| Compound | Space group | System | experimental value | Method | Remark | Result |
|---|---|---|---|---|---|---|
| chalcopyrite BeGeN2 | - | -0.8% biaxial strain in the (100) plane | - | r2SCAN | - | lattice parameter c 8.372 Å; volumetric mass density 4.981 g cm⁻³; avg. NN distance rNN 1.789 Å; shortest Be–neighbor distance in the first coordination shell 1.766 Å; distance from Be to its farthest first-shell neighbor 1.768 Å; εzz (z normal to the (100) plane) 0.661 % |
| scheelite-type YVO4 | I41/a | -1% biaxial strain in the (100) plane | unstrained YVO4 (I41/a): a = 5.04, c = 11.24 Å (powder, X-ray diffraction); unstrained YVO4 (I41/amd): density = 4.22 g/cm³ (298 K) | r2SCAN | - | lattice parameter c 11.09 Å; volumetric mass density 4.831 g cm⁻³; avg. NN distance rNN 1.825 Å; shortest V–neighbor distance in the first coordination shell 1.717 Å; distance from V to its farthest first-shell neighbor 1.724 Å; εzz (z normal to the (100) plane) 0.985 % |
| Ta2TiVSi4 | Pmm2 | - | - | r2SCAN | doubtful | lattice parameter c 4.849 Å |
| Bi3S3O2 | I4/mmm | +3% uniaxial strain along [100] | unstrained Bi3S3O2 (I4/mmm): a = 3.967, c = 41.285 Å (diffraction) | r2SCAN+D3(BJ) | - | lattice parameter c 42.17 Å; volumetric mass density 7.573 g cm⁻³; avg. NN distance rNN 2.395 Å; shortest O–neighbor distance in the first coordination shell 2.318 Å; distance from O to its farthest first-shell neighbor 2.370 Å; strain averaged over the two transverse directions -1.024 % |
| Al5AsSb4 | R3m | - | - | r2SCAN | doubtful: two programs disagree under PBEsol | lattice parameter c 52.69 Å |
| roquesite (CuInS2) | - | -2% biaxial strain in the (100) plane | unstrained CuInS2 (chalcopyrite, I-42d): c = 11.12 Å; unstrained CuInS2 (roquesite, I-42d): density = 4.74 g/cm³ (X-ray density) | r2SCAN | - | lattice parameter c 10.91 Å; volumetric mass density 4.813 g cm⁻³; avg. NN distance rNN 2.344 Å; shortest S–neighbor distance in the first coordination shell 2.297 Å; distance from S to its farthest first-shell neighbor 2.484 Å; εzz (z normal to the (100) plane) 2.658 % |
| RuCuBi2O6 | R3 | at 4 GPa | - | PBEsol | not the ground state; doubtful | lattice parameter c 13.16 Å; distance from Ru to its farthest first-shell neighbor 1.987 Å |
| LaZnPO | R-3m | -1.5% uniaxial strain along [11-20] | - | HSE06 | - | lattice parameter c 31.62 Å; volumetric mass density 5.676 g cm⁻³; avg. NN distance rNN 2.409 Å; shortest Zn–neighbor distance in the first coordination shell 2.418 Å; distance from Zn to its farthest first-shell neighbor 2.545 Å; strain averaged over the two transverse directions 0.396 % |
| BaNiF6 | R-3m | +1% uniaxial strain along [1-100] | - | r2SCAN | - | lattice parameter c 6.956 Å; volumetric mass density 4.756 g cm⁻³; avg. NN distance rNN 1.904 Å; shortest F–neighbor distance in the first coordination shell 1.777 Å; distance from F to its farthest first-shell neighbor 1.777 Å; strain averaged over the two transverse directions -0.261 % |
| monoclinic BaCO3 | P2_1/m | - | - | r2SCAN | doubtful | lattice parameter c 6.880 Å |
| KAgSnF6 | P312 | - | - | r2SCAN | doubtful: two programs disagree under PBEsol | lattice parameter c 5.215 Å |
| Al2Se2Te | I4_1md | -4.5% uniaxial strain along [100] | - | r2SCAN | - | lattice parameter c 10.91 Å; volumetric mass density 4.009 g cm⁻³; avg. NN distance rNN 2.444 Å; shortest Te–neighbor distance in the first coordination shell 2.546 Å; distance from Te to its farthest first-shell neighbor 2.571 Å; strain averaged over the two transverse directions 0.866 % |